PBEsol gives Y₂GaN₃ (P3m1) a m_e* of 0.28 m_e.
WC gives VTeF₂ (P4/mmm) (remark: not the ground state) a net spin moment of 0.32 Bohr magnetons per atom.
PBEsol gives CaCu5-type LaCo₅ (P6/mmm) (biaxially strained by +2.4% in the (112̄0) plane) a cell volume per atom of 14.0 Å³/atom. Measurements on unstrained LaCo5 (P6/mmm) find a volume of 14.96 Å³/atom (diffraction).
PBE predicts that DyLaNi₈B₂ (P6/mmm) has a lattice parameter a of 5.014 Å and a unit-cell parameter c of 7.004 Å.
PBE gives NaEuTl₂ (P4/mmm) a formation energy of -0.26 eV/atom.
PBEsol gives Y₂Hf₂O₅Se₂ (I4/mmm) (at a pressure of 4 GPa) a cell volume per atom of 16.3 Å³/atom.
r²SCAN gives Y₂CdS₄ thiospinel (biaxially strained by -3% in the (001) plane) a direction-averaged hole mass m_h (harmonic mean) of 0.574 m_e, an energy difference ΔE with respect to the unstrained lattice of 11.34 meV atom⁻¹ and an average in-plane stress (tensile positive) of -2.427 GPa.
PBEsol predicts that ordered Ge₀.₅Si₀.₅O₂ (Cmmm) (uniaxially strained by +1.2% along [100]) has a lowest optical phonon frequency at Γ (imaginary shown as negative) of 182.9 cm⁻¹ and an average high-frequency dielectric constant of 3.939.
PBEsol gives Mo2Ti2Si3Ge (Pm) a lattice parameter a of 5.108 Å, a b-axis lattice constant of 2.951 Å, a unit-cell parameter c of 7.863 Å, a crystal density of 6.227 g/cm^3, a mean NN distance of 2.564 Å and an angle β between the conventional lattice vectors a and c of 90.00 deg.
r²SCAN gives LuYTa2O8 (C2) a cell volume per atom of 12.0 Å³/atom.
PET-OMat-S (machine-learned potential) predicts that TaWB₄ (P6̄m2) has a cell volume per atom of 9.5 Å³/atom.
SCAN predicts that perovskite potassium tantalum oxide (biaxially strained by -1.2% in the (001) plane) has a cell volume per atom of 12.4 Å³/atom. Experimentally, unstrained KTaO3 (Pm-3m) has a volume of 12.69 Å³/atom (298 K, diffraction).
r²SCAN gives Hf₂NbN₃ (P3̄m1) (remark: doubtful: it includes the strain energy of another functional's geometry) a formation energy of -1.73 eV/atom.
rigid-ion Morse (force field) predicts that Al₂GeO₅ (Pnma) (remark: without LO-TO splitting) has a highest Γ-point phonon frequency of 988 cm⁻¹.
PBEsol gives ordered Ti₀.₅Zr₀.₅O₂ (Cmmm) a calculated electronic band gap of 2.11 eV. In the lab, Ti0.5Zr0.5O2 (alloy, Pbcn) shows a band gap of 3.65 eV (diffuse reflectance at room temperature).
GFN1-xTB (tight binding) predicts that CsCl-type AgI (Pm-3m) has a cell volume per atom of 27.0 Å³/atom. Experiment gives AgI (P6mm) a volume of 34.45 Å³/atom (diffraction).
PBE predicts that SrAuBi (P6₃/mmc) (biaxially strained by +1% in the (101̄0) plane) has a lowest optical phonon frequency at Γ (imaginary shown as negative) of -25.02 cm⁻¹.
PET-OMat-S+D3(BJ) (machine-learned potential) predicts that β-NaFeO2-type magnesium silicon nitride has a formation energy of -1.36 eV/atom.
r²SCAN gives In₂GaSb₃ (P3m1) a C33 of 92.42 GPa, a C44 of 22.24 GPa, a polycrystalline Poisson's ratio ν (Hill average) of 0.270, an empirically estimated Vickers hardness of 3.779 GPa, a longitudinal wave speed c_L in a polycrystal of 3.781 km s⁻¹ and an isotropic aggregate V_S of 2.123 km s⁻¹.
r²SCAN gives an atomically thin sheet of SnPtSe₄ (biaxial strain ε_∥ = +2%) (remark: without LO-TO splitting) a highest Γ-point phonon frequency of 230 cm⁻¹.
PBEsol predicts that Hf₂ZrTiO₈ (Pm) (biaxially strained by +3% in the (001) plane) has a calculated electronic band gap of 3.00 eV.
PBE+D3(BJ) gives SbNbAs₂F₂ (P6̄m2) a DOS within ~0.2 eV of E_F of 0.296 states/eV per atom.
PBEsol gives Sn4SSe2Te (C2/m) a crystal density of 6.186 g/cm^3, a mean NN distance of 2.944 Å, a lattice parameter a of 14.09 Å, a b-axis lattice constant of 4.225 Å, a unit-cell parameter c of 7.243 Å and an angle β between the conventional lattice vectors a and c of 99.39 deg.
MACE-MPA-0 (machine-learned potential) gives Ge3Si5 (Cmm2) a cell volume per atom of 21.4 Å³/atom.
LDA gives Hf₅SiN₈ (I4̄) (remark: without LO-TO splitting) a highest Γ-point phonon frequency of 818 cm⁻¹.
WC gives yttrium orthoaluminate (YAlO₃) (R3̄c) (remark: doubtful: it includes the strain energy of another functional's geometry) a formation energy of -3.40 eV/atom. Measurements on YAlO3 (perovskite, Pnma) find a formation enthalpy of -1813.4 kJ/mol (298 K).
SevenNet-0 (machine-learned potential) predicts that ordered SnS₀.₂Te₀.₈ (I4/mmm) (at a pressure of 1.5 GPa) has a cell volume per atom of 30.2 Å³/atom.
rev-vdW-DF2 gives CuZnO₂ (P4/nmm) (fixed SnZnO₂ cell) (remark: doubtful) a DOS within ~0.2 eV of E_F of 0.266 states/eV per atom.
PBE gives PtNiSi₂ (P4mm) (remark: doubtful: it includes the strain energy of another functional's geometry) a formation energy of -0.46 eV/atom.
RPBE gives HfSi2O6 (C222) (remark: doubtful: it includes the strain energy of another functional's geometry) a formation energy of -2.70 eV/atom.
MACE-MPA-0 (machine-learned potential) predicts that Mn₂FeCo₃Ni₆ (Pmm2) has an isotropic shear modulus μ (Hill approximation) of 96.69 GPa, an E_Hill of 246.6 GPa, a polycrystalline Poisson's ratio ν (Hill average) of 0.275, a longitudinal wave speed c_L in a polycrystal of 6.064 km s⁻¹, an isotropic aggregate V_S of 3.378 km s⁻¹ and a Θ_D (elastic) of 498.4 K.
PBEsol predicts that In₂GaAlO₆ (R3) has a lattice parameter a of 5.236 Å, a unit-cell parameter c of 13.76 Å, a crystal density of 6.440 g/cm^3, a mean NN distance of 1.977 Å, a shortest In–X distance (X in the first shell) of 2.081 Å and a distance from In to its farthest first-shell neighbor of 2.287 Å.